Formula & Symmetry & Theory & K$_R$ (300 K, MLIP) [GPa] & measured \\
\hline
cubic Eu$_3$InO & Pm$\bar{3}$m & a learned potential, Reuss's bound at 300 K, on a structure that the potential relaxed and DFT didn't & 41.9 & - \\
monoclinic Ag$_2$HfTe$_3$ & C2/m & a learned potential, Reuss's bound at 300 K, on a structure that the potential relaxed and DFT didn't & 39.0 & - \\
hexagonal Zr$_2$TaB$_6$ & P6/mmm & a learned potential, Reuss's bound at 300 K, on a structure that the potential relaxed and DFT didn't & 260.8 & - \\
hexagonal Ti$_5$Si$_3$ & P6$_3$/mcm & a learned potential, Reuss's bound at 300 K, on a structure that the potential relaxed and DFT didn't & 139.2 & bulk modulus 140 GPa (single crystal, Hill average of elastic constants measured by resonance) \\
monoclinic Zn$_3$Te$_2$Se & Cc & a learned potential, Reuss's bound at 300 K, on a structure that the potential relaxed and DFT didn't & 56.0 & - \\
MoB3 & R-3m & a learned potential, Reuss's bound at 300 K, on a structure that the potential relaxed and DFT didn't & 267.5 & - \\
orthorhombic Y$_5$AsSe$_4$ & Immm & a learned potential, Reuss's bound at 300 K, on a structure that the potential relaxed and DFT didn't & 85.4 & - \\
SrY2O4 & Pnma & a learned potential, Reuss's bound at 300 K, on a structure that the potential relaxed and DFT didn't & 120.4 & - \\
monoclinic Sc$_2$WC$_2$ & C2/c & a learned potential, Reuss's bound at 300 K, on a structure that the potential relaxed and DFT didn't & 153.4 & - \\
C40 NbSi$_2$ & P6$_2$22 & a learned potential, Reuss's bound at 300 K, on a structure that the potential relaxed and DFT didn't & 179.8 & bulk modulus 191.5 GPa (single crystal, resonant ultrasound spectroscopy) \\
W7Mo24Pt & Fm-3m & a learned potential, Reuss's bound at 300 K, on a structure that the potential relaxed and DFT didn't & 273.6 & - \\